Computed values

1. Lu2C3N6 [#167], lattice parameters set to Sc2C3N6 values: SevenNet-l3i5 (machine-learned potential) (remark: without LO-TO splitting) top optical phonon 2394 cm⁻¹ [experiment: unstrained Lu2C3N6 (R-3c): highest zone-centre phonon 2080 cm⁻¹ (infrared)]
2. Pb3Zr2SnO9 [P3m1]: PBEsol (remark: without LO-TO splitting) top optical phonon 780 cm⁻¹
3. Li4SrSb2 [#166], +3% shear, axes [1-100] and [0001]: PET-OMat-S (machine-learned potential) (remark: without LO-TO splitting) top optical phonon 381 cm⁻¹
4. WMnNiAl [#216], +1.5% shear, axes [001] and [110]: PBEsol (remark: without LO-TO splitting) top optical phonon 339 cm⁻¹
5. HgCN2 [P21/c], +1.2% uniaxial strain along [001]: r2SCAN+rVV10 (remark: without LO-TO splitting) top optical phonon 2102 cm⁻¹
6. MgBiSbF12 [#1], +1.5% (001) biaxial strain: r2SCAN+D3(BJ) (remark: without LO-TO splitting) top optical phonon 692 cm⁻¹
7. OsPd5 [Cmmm]: HSE06 (remark: without LO-TO splitting) top optical phonon 230 cm⁻¹
8. RaN2 [C2/c]: PBEsol (remark: without LO-TO splitting) top optical phonon 1586 cm⁻¹
9. Li2GeMoN4 [I-4]: PET-OMAD-S (machine-learned potential) (remark: without LO-TO splitting) top optical phonon 904 cm⁻¹
10. Lu5TlWO12 [#1]: r2SCAN (remark: without LO-TO splitting) top optical phonon 819 cm⁻¹
11. Pt3Al [Pm-3m]: r2SCAN (remark: without LO-TO splitting) top optical phonon 214 cm⁻¹
12. Y4GaN5 [#71]: r2SCAN (remark: without LO-TO splitting) top optical phonon 620 cm⁻¹
13. W2CrFe [#225]: LDA (remark: without LO-TO splitting) top optical phonon 266 cm⁻¹
14. Fr2MoOCl5 [#107]: PBEsol (remark: without LO-TO splitting) top optical phonon 951 cm⁻¹
15. pyrochlore Lu2Ti2O7 [Fd-3m], -0.5% biaxial strain in the (001) plane: PBEsol (remark: without LO-TO splitting) top optical phonon 794 cm⁻¹
16. Rb2SrCdAs2 [#115]: LDA (remark: without LO-TO splitting) top optical phonon 205 cm⁻¹
17. Hf2IrSi2 [Immm]: HSE06 (remark: without LO-TO splitting) top optical phonon 466 cm⁻¹
18. LiPd2In [#225]: optB88-vdW (remark: without LO-TO splitting) top optical phonon 336 cm⁻¹
19. VBiO5 [#15]: r2SCAN+D3(BJ) (remark: without LO-TO splitting) top optical phonon 904 cm⁻¹
20. ilmenite-type ZnSnO3: r2SCAN (remark: without LO-TO splitting) top optical phonon 633 cm⁻¹
21. VNi5 [#216], lattice parameters set to ZrNi5 values: HSE06 (remark: without LO-TO splitting) top optical phonon 378 cm⁻¹
22. In3GaP3Bi [#25]: PET-OMAD-S (machine-learned potential) (remark: without LO-TO splitting) top optical phonon 329 cm⁻¹
23. KCl2 [#12]: HISS (remark: without LO-TO splitting) top optical phonon 519 cm⁻¹
24. NiPt5Cu4Ga2 [#12]: MACE-MPA-0 (machine-learned potential) (remark: without LO-TO splitting) top optical phonon 217 cm⁻¹